1. PdF2-type cobaltous fluoride: r2SCAN+U average volume per atom 10.8 Å^3/atom; vs observed: CoF2 (P42/mnm): volume 11.68 Å³/atom (diffraction)
2. Sr5Ta4O15 in P-3m1: r2SCAN average volume per atom 13.3 Å^3/atom
3. FeAu3O6 in C2/m: r2SCAN+U average volume per atom 12.9 Å^3/atom
4. Ni3In2Se2 in R-3m: r2SCAN average volume per atom 17.1 Å^3/atom
5. Cu2AlBSe4 in I-4: r2SCAN average volume per atom 19.2 Å^3/atom
6. Ba2CeSbO6 in C2/m: r2SCAN+U average volume per atom 15.9 Å^3/atom
7. beta-copper divanadate: r2SCAN average volume per atom 13.3 Å^3/atom; vs observed: volume 13.30 Å³/atom (diffraction)
8. Al2GeO4 in Ama2: r2SCAN average volume per atom 13.8 Å^3/atom
9. KAs4O6Br in P6/mmm: r2SCAN+rVV10 average volume per atom 17.5 Å^3/atom; vs observed: volume 17.86 Å³/atom (diffraction)
10. Nd2O2(CN2) in P-3m1: r2SCAN average volume per atom 15.7 Å^3/atom
11. Cs2Pd3US6 in Fmmm: r2SCAN+rVV10 average volume per atom 26.1 Å^3/atom; vs observed: volume 25.98 Å³/atom (100 K, diffraction)
12. bismuth scandium oxide (BiScO3) in C2/m: r2SCAN average volume per atom 14.3 Å^3/atom; vs observed: BiScO3 (C2): volume 13.73 Å³/atom (diffraction)
13. Sr2TmTaO6 in P21/c: r2SCAN average volume per atom 13.8 Å^3/atom; vs observed: volume 13.90 Å³/atom (diffraction)
14. Cs2DyCl5 in Pnma: r2SCAN+rVV10 average volume per atom 32.8 Å^3/atom; vs observed: volume 34.08 Å³/atom (diffraction)
15. AgHfO(AsO4) in C2/c: r2SCAN average volume per atom 13.8 Å^3/atom
16. poitevinite (CuSO4·H2O): r2SCAN average volume per atom 9.8 Å^3/atom; vs observed: volume 9.69 Å³/atom (100 K, diffraction)
17. Ca6PtO8 in Fm-3m: r2SCAN average volume per atom 14.0 Å^3/atom
18. Ca2Cu3O5 in Cmmm: r2SCAN average volume per atom 11.7 Å^3/atom
19. Sr2RhNbO6 in Fm-3m: r2SCAN average volume per atom 12.6 Å^3/atom
20. Zn4P6N12Te in I-43m: r2SCAN average volume per atom 12.4 Å^3/atom
21. ZnMnCr4Se8 in F-43m: r2SCAN average volume per atom 21.2 Å^3/atom
22. Ba2LaInS5 in Cmc21: r2SCAN+rVV10 average volume per atom 27.6 Å^3/atom
23. InWO4 in P21/c: r2SCAN+U average volume per atom 12.1 Å^3/atom
24. ErCrTeO6 in P-31c: r2SCAN+U average volume per atom 12.1 Å^3/atom